formula & space group & case & measured & method & remark & result \\
\hline
Ba$_{2}$SrNa & F$\bar{4}$3m, cubic & - & - & r2SCAN & - & density 2.846 g/cm³; mean distance to the nearest neighbour 4.179 Å; lattice constant a 9.652 Å; mean distance from the Na site to its 8 nearest neighbours 4.179 Å \\
Mg3HgTe4 & P-43m & at 2 GPa & - & r2SCAN & - & volume 32.6 Å³/atom \\
Y$_{2}$Pt$_{3}$PdSi$_{2}$ & P3m1, trigonal & - & - & TPSS & doubtful: it includes the strain energy of another functional's geometry & formation energy -1.01 eV/atom \\
TaVN & P$\bar{3}$m1, trigonal & lattice fixed to that of TaNbN & - & OFR2 & - & density of states within about 0.2 eV of the Fermi level 0.613 states/eV per atom \\
CdZn$_{4}$Se$_{4}$Te & R3m, rhombohedral & under 2 GPa pressure & - & r2SCAN & - & calculated smallest direct gap 0.280 eV \\
VRhGe & F$\bar{4}$3m, cubic & - & - & HSE06 & - & formation energy -0.60 eV/atom \\
Ti$_{7}$Cr & Cmmm, orthorhombic & - & - & PBEsol & - & density of states within about 0.2 eV of the Fermi level 1.423 states/eV per atom; shear modulus (Hill average) 40.27 GPa; Young's modulus (Hill average) 108.8 GPa; Poisson's ratio (Hill average) 0.351; longitudinal speed of sound in a polycrystal 5.889 km/s; transverse speed of sound in a polycrystal 2.821 km/s \\
Li2Ga & Cmcm & -1% uniaxial strain along [010] & - & PET-MAD-S 1.6 (machine-learned potential) & - & energy relative to the unstrained cell 0.153 meV/atom; uniaxial stress, positive in tension -0.347 GPa \\
8H-silicon carbide & P6$_{3}$mc, hexagonal & under 7.5 GPa pressure & SiC (8H, P63mc) at ambient pressure: band gap 2.86 eV (indirect, exciton gap) & LDA & - & calculated band gap 1.71 eV \\
ZrSnTe & P4/nmm, tetragonal & - & - & MS0 & - & formation energy -0.79 eV/atom \\
Hf$_{3}$ZrTi$_{2}$Au$_{3}$Cu$_{3}$ & Cmm2, orthorhombic & - & - & BEEF-vdW & - & density of states within about 0.4 eV of the Fermi level 0.565 states/eV per atom; energy of mixing from HfTiAuCu and HfZrAuCu in the P4mm structure 8.568 meV/atom \\
Zn$_{2}$HfO$_{4}$ & C2/m, monoclinic & -0.5% (010) biaxial strain & - & r2SCAN+D3(BJ)-ATM & - & energy relative to the unstrained cell 0.418 meV/atom; mean in-plane stress, positive in tension -1.058 GPa \\
GaIn$_{3}$As$_{4}$ & P2/m, monoclinic & - & - & r2SCAN & - & formation energy -0.06 eV/atom \\
SnS$_{2}$ (tin disulfide) & Fd$\bar{3}$m, cubic & -2.4% strain applied along the [001] axis & unstrained SnS2 (berndtite, P-3m1): density 4.5 g/cm³ (synthetic) & HSE06 & - & density 4.325 g/cm³; mean distance to the nearest neighbour 2.543 Å; shortest distance from Sn to its first shell of neighbours 2.543 Å; longest distance from Sn to its first shell of neighbours 2.574 Å; mean transverse strain 0.794 % \\
Au (gold) & Cmcm, orthorhombic & - & Au (Fm-3m): volume 16.88 Å³/atom (293 K, diffraction) & r2SCAN & - & volume 17.6 Å³/atom \\
Ga2InN2As & P3m1 & - & - & HSE06 & - & calculated band gap 0.00 eV \\
Ag$_{2}$TiCl$_{6}$ & R$\bar{3}$, rhombohedral & lattice fixed to that of Ag$_{2}$ZrCl$_{6}$ & - & HSE06 & - & calculated band gap 2.74 eV \\
Mg$_{2}$CdZn$_{2}$S$_{5}$ & I$\bar{4}$m2, tetragonal & - & - & optB86b-vdW & - & formation energy -1.12 eV/atom \\
Ag$_{4}$Co & I4/m, tetragonal & - & - & EAM (force field) & - & volume 16.3 Å³/atom \\
Ga2AlIn2As5 & R3m & - & - & r2SCAN & - & volume 25.0 Å³/atom \\
RhCu$_{2}$Al$_{2}$ & P3m1, trigonal & - & - & r2SCAN & - & density 6.580 g/cm³; mean distance to the nearest neighbour 2.458 Å; lattice constant a 4.014 Å; lattice constant c 5.137 Å; mean distance from the Rh site to its 11 nearest neighbours 2.602 Å \\
BaSrAl$_{4}$ & F$\bar{4}$3m, cubic & - & - & MACE-MPA-0 (machine-learned potential) & - & volume 24.6 Å³/atom \\
Cr$_{2}$FeAl & Pmmm, orthorhombic & under biaxial strain of +2.4% in the (001) plane, other dimensions fixed & - & PET-OMat-S (machine-learned potential) & - & lowest optical phonon at the zone centre (negative if imaginary) 143.1 cm⁻¹ \\
Al$_{5}$P$_{4}$Sb & R3m, rhombohedral & - & - & PBEsol & - & lowest optical phonon at the zone centre (negative if imaginary) 47.41 cm⁻¹ \\